First-principles data

According to r2SCAN, Pd2AlGa [No. 123] has a mass density of 8.972 g cm⁻³, an average distance from each atom to its closest neighbor of 2.650 Å, an average distance between Al and its 8 nearest neighbours of 2.650 Å and an average distance between Ga and its 8 nearest neighbours of 2.650 Å.

According to PET-OMat-S (machine-learned potential), Ti3PbB [Pm-3m] has a mean atomic volume of 16.5 Å³/atom.

At the r2SCAN level, Li2YO6I [No. 148] (external pressure of 8 GPa) shows a ΔV/V_0 of -5.927 %.

According to rev-vdW-DF2, TiNH [F-43m] has a mean atomic volume of 8.4 Å³/atom.

At the HSE06 level, La4PdPtSi6 [No. 5] shows a mean atomic volume of 21.6 Å³/atom.

At the r2SCAN level, Fe3GaSi2 [No. 191] (-0.8% equibiaxial strain in (0001)) shows a lattice constant a of 4.876 Å, a c-axis lattice parameter of 3.883 Å, a mass density of 6.093 g cm⁻³, an average distance from each atom to its closest neighbor of 2.405 Å, a minimum first-shell distance around Si of 2.398 Å and a d_max from Si to its first coordination shell of 2.398 Å.

According to PET-OMAD-S+D3(BJ) (machine-learned potential), Ga2AlAs3 [Cmc21] has a Voigt–Reuss–Hill shear modulus of 35.62 GPa, a VRH-averaged elastic modulus E of 90.88 GPa, a highest phonon frequency at q = 0 for the cell used in the calculation of 371.9 cm⁻¹, a Poisson's ratio (Hill) of 0.276, a Vickers hardness H_V from an empirical formula of 5.378 GPa and a longitudinal sound velocity v_l (polycrystalline) of 4.844 km/s.

At the r2SCAN level, TiNb2Rh3 [No. 123] shows a formation energy of -0.59 eV per atom.

At the MS1 level, MgLuYAl [No. 216] (fixed MgLaYAl cell) shows a calculated band gap E_g of 0.00 eV.

At the r2SCAN+D3(BJ) level, 2H-WS2 (+0.75% strain applied along the [11-20] axis) (remark: without LO-TO splitting) shows a maximum zone-center phonon frequency (no LO-TO splitting) of 442 cm⁻¹. Experiment gives unstrained WS2 (P63/mmc) a highest zone-centre phonon of 438.3 cm⁻¹ (powder, 300 K, infrared reflectance).

At the PBEsol level, IrAlCu6 [No. 123] shows a formation energy of -0.05 eV per atom.

At the GFN1-xTB (tight binding) level, Ga2Al3P3As2 [No. 44] (external pressure of 2 GPa) shows a mean atomic volume of 21.4 Å³/atom.

At the LDA level, Al4GaN5 [No. 71] (remark: doubtful: it includes the strain energy of another functional's geometry) shows a formation energy of -1.38 eV per atom.

According to HSEsol, InZn [I41/amd] (on the lattice of InSn) has a N(E) within ~0.2 eV of E_F of 0.450 states/eV per atom and an average Fermi velocity of 13.44 10⁵ m/s.

At the PBEsol level, Zr8ZnCdGa2 [P422] shows a mean atomic volume of 20.1 Å³/atom.

At the r2SCAN level, LaAgTe [No. 129] (uniaxial [100] strain of +1.5%, laterally clamped) shows an average distance from each atom to its closest neighbor of 3.236 Å, a minimum first-shell distance around La of 3.265 Å and a d_max from La to its first coordination shell of 3.350 Å.

At the revTPSS level, LaCu4Pd [No. 216] shows a formation energy of -0.24 eV per atom.

At the HSE06+D3(BJ) level, AsOF [No. 33] shows a calculated band gap E_g of 5.44 eV.

At the PBEsol level, Pb3Cd2S5 [R-3m] (remark: doubtful) shows a conduction-band effective mass of 0.19 m₀.

At the r2SCAN level, AgTeF6 [No. 225] (+2.4% equibiaxial strain in (111)) (remark: without LO-TO splitting) shows a maximum zone-center phonon frequency (no LO-TO splitting) of 459 cm⁻¹.

At the r2SCAN level, Ba2CuO3 [No. 71] (+1.5% equibiaxial strain in (001)) shows a N(E) within ~0.2 eV of E_F of 0.115 states/eV per atom, a strain energy of 3.507 meV atom⁻¹ and a ⟨σ_∥⟩ (tension positive) of 2.130 GPa.

According to MACE-MPA-0 (machine-learned potential), Ag3PS2Te2 [C2] (remark: doubtful: it relaxed to a cell whose proportions differ from the given one's by over 8%; without LO-TO splitting) has a maximum zone-center phonon frequency (no LO-TO splitting) of 456 cm⁻¹.

According to r2SCAN, GaAl3As2PSb [No. 8] (remark: without LO-TO splitting) has a maximum zone-center phonon frequency (no LO-TO splitting) of 390 cm⁻¹.

According to r2SCAN, BaVN3 [No. 63] has a d_max from Ba to its first coordination shell of 3.101 Å.